1. SbIn2P3 (space group P-6m2, No. 187): r2SCAN+D3(BJ) (remark: doubtful) electronic DOS in a window of about ±0.2 eV centered on the Fermi energy 0.317 states/eV per atom
2. GeSi4C5 (space group R3m, No. 160): SCAN electronic DOS in a window of about ±0.2 eV centered on the Fermi energy 0.173 states/eV per atom
3. GeSb2SeTe3 (space group R3m, No. 160), ε_biax = -1.6% in the (0001) plane: rev-vdW-DF2 (remark: doubtful) electronic DOS in a window of about ±0.2 eV centered on the Fermi energy 0.250 states/eV per atom
4. HfMoS4 (space group P-6m2, No. 187), ε_biax = -1% in the (0001) plane: LDA+SOC (remark: doubtful) electronic DOS in a window of about ±0.2 eV centered on the Fermi energy 0.128 states/eV per atom
5. rock-salt scandium nitride, uniaxial strain ε = -1.6% along [110]: DFT (LDA) electronic DOS in a window of about ±0.2 eV centered on the Fermi energy 0.036 states/eV per atom, E_strain 3.761 meV atom⁻¹, axial stress under uniaxial loading (tensile positive) -6.966 GPa
6. ZrTiSi4 (space group Amm2, No. 38): PW91 electronic DOS in a window of about ±0.2 eV centered on the Fermi energy 0.226 states/eV per atom
7. CrSi2-type tantalum digermanide, under biaxial strain of -4.5% in the (10-10) plane, other dimensions fixed: DFT (r2SCAN) electronic DOS in a window of about ±0.2 eV centered on the Fermi energy 0.316 states/eV per atom, E_strain 104.5 meV atom⁻¹, average in-plane stress (tensile positive) -25.68 GPa
8. manganese aluminum boride MAB phase, uniaxial strain ε = +2.4% along [100]: DFT-PBE electronic DOS in a window of about ±0.2 eV centered on the Fermi energy 0.530 states/eV per atom, spin polarization around the Fermi energy 29.85 %, maximum site-projected spin moment 0.405 Bohr magnetons, E_strain 5.628 meV atom⁻¹, axial stress under uniaxial loading (tensile positive) 8.314 GPa; vs experimental value: unstrained Mn2AlB2 (Cmmm): ordered moment 0.71 μB (for Mn, 1.6 K, neutron powder diffraction)